Computed values

face-centered cubic Au; PBE; cell volume per atom 17.9 Å^3/atom; vs expt.: volume 16.96 Å³/atom (diffraction)
orthorhombic GeSc2Se2Te2 [No. 25]; PBE (remark: doubtful: the gap is so narrow that the bands may be crossed or inverted); calculated electronic band gap 0.10 eV
hexagonal MgGeN2 [No. 187]; rev-vdW-DF2; density of electronic states g(E) within roughly 0.2 eV on either side of the Fermi level 0.871 states/eV per atom
Sc2InN3 [P-3m1], -2% uniaxial strain along [0001]; r2SCAN; cell volume per atom 11.6 Å^3/atom
monoclinic CdNiGe2O4 [No. 8]; rev-vdW-DF2; ΔEf -1.05 eV per atom
orthorhombic HfO2 [No. 29], (001) biaxial strain, ε = -3.6%; RPBE; cell volume per atom 10.9 Å^3/atom; vs expt.: unstrained HfO2 (P21/c): volume 11.53 Å³/atom (diffraction)
rhombohedral La2WO6 [No. 148]; PBEsol; calculated minimum direct band gap 3.085 eV
hexagonal SnSbF [No. 187]; optB88-vdW; density of electronic states g(E) within roughly 0.2 eV on either side of the Fermi level 0.577 states/eV per atom
hexagonal TaMoSe4 [No. 187]; LAK; density of electronic states g(E) within roughly 0.2 eV on either side of the Fermi level 0.397 states/eV per atom
wurtzite AlP; GFN1-xTB (tight binding); cell volume per atom 21.5 Å^3/atom
4H-SiC, (0001) biaxial strain, ε = -1%; PBE; low-frequency dielectric constant 10.4; vs expt.: unstrained SiC (4H, P63mc): static permittivity 9.7 (300 K)
PbSrSn2O6 [P-6m2]; PBEsol; calculated electronic band gap 2.46 eV
2H-WSSe, (0001) biaxial strain, ε = +2%; optB88-vdW; cell volume per atom 20.3 Å^3/atom
triclinic ordered In0.5Al0.5Sb0.25P0.25As0.5 [No. 1], ordering with P1 symmetry, 56% of pairs unlike; r2SCAN; ρ_calc 4.632 g/cm³; average nearest-neighbor distance ⟨dNN⟩ 2.490 Å; length of lattice vector a 7.265 Å; unit-cell parameter b 8.440 Å; c-axis lattice parameter 10.28 Å
SnSiGe2 [P3m1], P3m1 order with 33% unlike pairs; PET-OMAD-S (machine-learned potential); cell volume per atom 24.7 Å^3/atom
rhombohedral PbZrCSe [No. 160]; LDA; cell volume per atom 22.0 Å^3/atom